{"formula": "tetragonal F4 Li1 V1", "sg": "I41/a", "case": "(1 1 0) surface, 5.1 Å film", "xc": "DFT-PBEsol", "ionisation energy [eV]": 5.17}
{"formula": "monoclinic Cd1 Cl4 Hg1", "sg": "C2/m", "case": "2D slab, 2 layers", "xc": "PBE+D3(BJ)", "ionisation energy [eV]": 7.63}
{"formula": "In2SeS", "sg": "Cm", "case": "sheet, 1 layer", "xc": "r²SCAN+D3(BJ)", "remark": "doubtful", "ionisation energy [eV]": 5.85}
{"formula": "GaGeTe (gallium germanium telluride)", "case": "2D slab", "xc": "MS2", "ionisation energy [eV]": 5.22}
{"formula": "Cs1 I2 Rb1", "case": "(11-20)-cut slab, about 11 Å thick ({110} on the underlying cubic axes)", "xc": "revPBE+D3(BJ)", "ionisation energy [eV]": 5.11}
{"formula": "2H-ScCuO2", "sg": "P63/mmc", "case": "(11-20) surface, 6.4 Å film", "xc": "DFT-PBE", "ionisation energy [eV]": 4.29}
{"formula": "Hf3S4Se2", "case": "sheet", "xc": "DFT-PBE", "ionisation energy [eV]": 5.95}
{"formula": "BaCaBi2S4F2", "case": "sheet", "xc": "DFT-r2SCAN", "ionisation energy [eV]": 5.40}
{"formula": "zinc-blende GaSb", "sg": "F-43m", "case": "(110) surface, 10.8 Å film", "xc": "DFT-PBE", "ionisation energy [eV]": 4.35, "measured": "ionisation energy 4.91 eV ((110) face)"}
{"formula": "monoclinic YNbO4 (yttrium orthoniobate)", "sg": "P2/c", "case": "(0 0 1) surface, 7.9 Å film", "xc": "HSE06@PBE", "ionisation energy [eV]": 8.37}
{"formula": "orthorhombic As3 Ga2 In1", "sg": "Imm2", "case": "(0 1 0) surface, 18.7 Å film", "xc": "DFT-PBE", "ionisation energy [eV]": 4.87}
{"formula": "orthorhombic N3 Na1 Si2", "sg": "Cmc21", "case": "(1 1 0) surface, 4.8 Å film", "xc": "revTPSS", "ionisation energy [eV]": 4.20}
{"formula": "Ge2 S1 Se1", "case": "neutral missing Se atom in a sheet, 32-atom cell", "xc": "HSE06@PBE", "ionisation energy [eV]": 4.61}
{"formula": "Pt4 S1 Se3 Te4", "case": "2D slab", "xc": "HSE06@PBE", "remark": "doubtful", "ionisation energy [eV]": 5.95}
{"formula": "GaAlNP", "sg": "P3m1", "case": "(11-20) surface, 7.1 Å film", "xc": "rSCAN", "ionisation energy [eV]": 5.67}
{"formula": "Cd2SeTe", "sg": "P3m1", "case": "(11-20) surface, 9.1 Å film", "xc": "WC", "ionisation energy [eV]": 5.38}
{"formula": "hexagonal As1 Be1 Na1", "sg": "P63/mmc", "case": "(11-20) surface, 7.6 Å film", "xc": "DFT-PBE", "ionisation energy [eV]": 4.42}
{"formula": "rhombohedral diantimony triselenide", "sg": "R-3m", "case": "2D slab, 1 layer", "xc": "DFT (LDA)", "ionisation energy [eV]": 5.45, "measured": "Sb2Se3 (orthorhombic, Pbnm setting, Pnma): ionisation energy 5.13 eV ((100) face, XPS valence band edge and secondary electron cut-off)"}
{"formula": "trigonal Ga2 N1 P1", "sg": "P3m1", "case": "(11-20) surface, 7.1 Å film", "xc": "PBEsol+D3", "ionisation energy [eV]": 5.40}
{"formula": "Si", "sg": "C2/m", "case": "(001) surface, 17.3 Å film, hydrogen-capped", "xc": "vdW-DF-C09", "ionisation energy [eV]": 4.89}
{"formula": "monoclinic Al1 N5 Sc4", "sg": "C2/m", "case": "(1 1 0) surface, 8.8 Å film", "xc": "SCAN", "ionisation energy [eV]": 3.32}
{"formula": "trigonal B1 Ga1 Sb2", "sg": "P3m1", "case": "(11-20) surface, 7.9 Å film", "xc": "DFT-PBEsol", "ionisation energy [eV]": 4.61}
{"formula": "half-Heusler HfNiSi", "case": "(1 1 0) surface, 8.1 Å film", "xc": "DFT-PBE", "ionisation energy [eV]": 4.00}
{"formula": "brucite (MgH2O2)", "case": "2D slab, 2 layers", "xc": "HSE06@PBE", "ionisation energy [eV]": 5.91}